Calculated properties

| crystal | symmetry | case | lab value | functional | remark | highest Γ-point phonon frequency [cm^-1] |
|---|---|---|---|---|---|---|
| indium gallium magnesium oxide InGaMgO₄ | #160 | under biaxial strain of +3% in the (0001) plane, other dimensions fixed | - | PBEsol | without LO-TO splitting | 608 |
| TiSiO4 | P-3m1 | - | - | rigid-ion Morse (force field) | without LO-TO splitting | 1113 |
| Hg1 Mg3 S2 Se2 | #156 | - | - | r2SCAN | without LO-TO splitting | 366 |
| Fe1 N1 O2 Sr1 | #123 | - | - | PET-OMat-S (machine-learned potential) | without LO-TO splitting | 526 |
| vanadium chromium aluminum oxide VCr₂AlO₆ | #146 | - | - | PBE | not the ground state; without LO-TO splitting | 632 |
| half-Heusler MgCuSb | F-43m | +1.5% biaxial strain in the (001) plane, other dimensions held | - | PET-MAD-S 1.6 (machine-learned potential) | without LO-TO splitting | 205 |
| tetradymite-type Sb₂SeTe₂ | - | (0001) biaxial strain, ε = -0.8% | unstrained Sb2SeTe2 (rhombohedral tetradymite-type, R-3m): highest zone-centre phonon 168 cm⁻¹ (300 K, polarised micro-Raman) | PBE+D3(BJ) | without LO-TO splitting | 182 |
| scandium titanium oxide ScTiO₃ | #160 | - | - | MACE-MPA-0 (machine-learned potential) | without LO-TO splitting | 575 |
| cesium lanthanum nickel arsenide CsLaNi₄As₄ | #12 | - | - | MACE-MPA-0 (machine-learned potential) | without LO-TO splitting | 231 |
| Ge1 N8 Si5 | #6 | (100) biaxial strain, ε = -2.4% | - | r2SCAN | without LO-TO splitting | 1102 |
| lithium bismuthate (LiBiO₃) | #167 | - | - | MACE-MPA-0+D3(BJ) (machine-learned potential) | without LO-TO splitting | 654 |
| aluminum indium phosphide Al₃InP₄ | #215 | - | - | PBEsol | without LO-TO splitting | 423 |